Al$_6$Be$_5$Si$_5$As$_{16}$ (#81)
functional: HSE06
formation energy: -0.38 eV/atom

SrCo2F6 (Cm), (111) surface
functional: r2SCAN
surface energy: 0.59 J/m2

FeAsO$_4$ (#62)
functional: r2SCAN+U
largest atomic moment: 3.96 μB
magnetisation: 0.00 T
lead of parallel spins over the best other order: -62 meV per magnetic atom
expt.: FeAsO4 (P21/c): ordered moment = 4.01 μB (for Fe, 4.2 K, time-of-flight neutron powder diffraction)

Zr4C3Bi2 (P-3m1)
functional: r2SCAN+rVV10
formation energy: -0.86 eV/atom

Be6PbGe5P12 (P1), (110) surface
functional: r2SCAN
remark: may be polar
surface energy: 1.12 J/m2

WHf$_{11}$N$_{16}$ (#81)
functional: HSE06
calculated band gap: 0.52 eV

SnCa$_8$ (#139)
functional: r2SCAN
formation energy: -0.17 eV/atom

ScFrTe$_2$ (#15), (001) facet
functional: r2SCAN
surface energy: 0.16 J/m2

BePt$_3$Pd$_3$Sb$_2$ (#189)
functional: LDA
volume: 15.2 Å³/atom

TaCa$_3$F$_{11}$ (#2)
functional: r2SCAN+rVV10
volume: 12.3 Å³/atom

Sc$_7$Ge$_2$B$_{10}$Bi (#156)
functional: r2SCAN
formation energy: -0.74 eV/atom

HfZn$_{16}$Cd$_{15}$SiTe$_{31}$ (#8), (111) facet
functional: r2SCAN
remark: may be polar
surface energy: 0.32 J/m2